Simulation summary

| crystal | symmetry | system | functional | remark | result | expt. |
|---|---|---|---|---|---|---|
| AgAu2Zr5Hf | Fmm2, orthorhombic | biaxially strained by +3% in the (001) plane | MACE-MPA-0 (machine-learned potential) | - | V/N 21.1 Å³/atom | - |
| elpasolite Cs2LiYCl6 | Fm-3m | - | r²SCAN | - | lattice parameter a 10.49 Å; density 3.302 g cm⁻³; mean nearest-neighbor separation 2.834 Å; shortest Y–neighbor distance in the first coordination shell 2.634 Å; maximum first-shell bond length around yttrium 2.634 Å | a = 10.486 Å (diffraction), density 3.31 g/cm³ |
| SiGe5N8 | Pm, monoclinic | biaxially strained by +1% in the (001) plane | GGA-PBE | - | lattice parameter a 8.148 Å; unit cell dimension b 3.122 Å; c 8.053 Å; density 4.728 g cm⁻³; mean nearest-neighbor separation 1.834 Å; shortest Ge–neighbor distance in the first coordination shell 1.850 Å | - |
| IrK2F6 | P-3m1, trigonal | - | AM05 | - | magnetic moment per atom 0.11 μB per atom | - |
| InPS4 | I-4, tetragonal | biaxially strained by -1.5% in the (100) plane | GGA-PBEsol | without LO-TO splitting | highest-frequency Γ mode without LO–TO splitting 547 cm-1 | - |
| Ag2BaPAs | I4mm, tetragonal | - | GGA-PBEsol | - | E_form -0.48 eV per atom | - |
| cuprite Cu2O | - | - | r²SCAN+rVV10 | - | V/N 12.7 Å³/atom | volume 12.97 Å³/atom (diffraction) |
| CoFe | Cmmm | - | GGA-PBE | - | DOS within ~0.2 eV of EF 0.861 states/eV per atom; average electron speed at the Fermi level 3.599 10⁵ m/s; near-EF spin polarization -61.35 %; max. atomic spin moment ms 2.531 μ_B | CoFe (Pm-3m): ordered moment 2.9 μB (for Fe) |
| CrLiAsI | P3m1, trigonal | - | TPSS | doubtful: the gap is so narrow that the bands may be crossed or inverted | calculated energy gap 0.08 eV | - |
| C | Fd-3m, cubic | under +5.4% shear between [110] and [001] | PET-OMat-S (machine-learned potential) | - | strain energy per atom 28.58 meV/atom; shear stress component 29.68 GPa | - |
| Ta3NbO10 | Pmm2 | +1% biaxial strain in the (100) plane | GGA-PBE | - | V/N 13.0 Å³/atom | - |
| Pb2SnFe6Si3 | P3m1, trigonal | - | revPBE | - | DOS within ~0.4 eV of EF 0.953 states/eV per atom; near-EF spin polarization -51.42 %; max. atomic spin moment ms 1.300 μ_B | - |
| Al2BiYO6 | I-42m, tetragonal | - | GGA-PBE | - | CBM effective mass 0.31 m₀ | - |
| 2H-GaS | - | biaxially strained by +1.5% in the (0001) plane | PBE+D3(BJ) | - | min. optical phonon freq. at Γ (imag. as negative) 24.10 cm-1 | - |
| PdPtFeMn | Cmmm, orthorhombic | - | r²SCAN | - | calculated energy gap 0.00 eV | - |
| Pd2MnPt3Ni2 | Cmmm | - | r²SCAN | doubtful: it includes the strain energy of another functional's geometry | E_form -0.19 eV per atom | - |
| 4H-SiC | P63mc, hexagonal | biaxially strained by +0.5% in the (0001) plane | GGA-PBEsol | - | εs 10.6 | unstrained SiC (4H, P63mc): static permittivity 9.7 (300 K) |
| OsC2 | Pmmn | - | r²SCAN | doubtful | V/N 11.2 Å³/atom | - |
| Ga4CdZnSe8 | C2, monoclinic | - | PBEsol+D3(BJ) | doubtful: it includes the strain energy of another functional's geometry | E_form -0.54 eV per atom | - |
| Cd2CaP2 | P-3m1, trigonal | in the unit cell of CaCd2As2 | r²SCAN | without LO-TO splitting | highest-frequency Γ mode without LO–TO splitting 235 cm-1 | - |
| WMo3S8 | Pmm2, orthorhombic | biaxially strained by +1.6% in the (010) plane | PBE+D3(BJ) | - | calculated energy gap 0.72 eV | - |
| HfZrSn4S12 | - | sheet, +1% uniaxial strain along a shortest lattice vector | MACE-MPA-0 (machine-learned potential) | - | strain energy per atom 0.811 meV/atom; uniaxial stress (tension positive) 0.644 N/m | - |
| alpha-quartz GeO2 | P3121 | - | r²SCAN+rVV10 | - | calculated lowest direct bandgap 4.031 eV | band gap 6.6 eV (hexagonal, quartz type) |
| SnGeSeTe | R3m, rhombohedral | - | MACE-MPA-0 (machine-learned potential) | - | V/N 28.6 Å³/atom | - |